## cubic GaAs, -3% uniaxial strain along [111]
GW (G₀W₀@PBE) results
calculated bandgap: 0.33 eV
experiment: unstrained GaAs (zincblende, F-43m): band gap = 1.42 eV (300 K, spectroscopic ellipsometry)

## SiGe (C2/m, monoclinic), +1.5% biaxial strain in the (100) plane
PBE0@PBE results
calculated bandgap: 1.50 eV
experiment: Si0.5Ge0.5 (alloy, amorphous): optical gap = 1.43 eV (film, hydrogenated a-Si,Ge:H, about 50 at.% Ge, magnetron sputtered, Tauc plot)

## 3C-GaP, +0.8% biaxial strain in the (001) plane
GW (G₀W₀@PBE) results
calculated bandgap: 1.95 eV
experiment: unstrained GaP (sphalerite, F-43m): band gap = 2.35 eV (298 K)

## perovskite CsCdF3
PBEsol results
calculated bandgap: 3.19 eV